Cd3Ag3Al2 [P-62m] was studied in PET-OMAD-S (machine-learned potential), where its B0 equals 74 GPa.

KBe4As3 [P4/mmm] was studied in GAM, where its B0 equals 44 GPa.

Within HSE06, Ba4SiGe3O12 [P1] is found to have a B0 of 53 GPa.

Within MACE-MPA-0 (machine-learned potential), HgInNO [Pmc21] is found to have a B0 of 83 GPa.

HfSe2I2 [C2/m] was studied in PET-OMat-S+D3(BJ) (machine-learned potential), where its B0 equals 20 GPa.

Pb4CGe3 [P-4m2] was studied in PBEsol, where its B0 equals 49 GPa.

CsCl-type SrTe [Pm-3m] was studied in AFQMC, where its B0 equals 41 GPa. As measured, SrTe (Fm-3m) has a bulk modulus of 40 GPa (powder, high-pressure X-ray diffraction).

NaCuC2 [P4/mmm] was studied in PBEsol, where its B0 equals 46 GPa.